DFT results

- iron monosulfide (P6₃/mmc): HSE06 atomic volume 13 Å³ per atom; vs lab value: FeS (P-62c): volume = 15.10 Å³/atom (diffraction)
- MgZn₇O₈ (Cm), under biaxial strain of +1.6% in the (100) plane: rigid-ion Morse (force field) atomic volume 12 Å³ per atom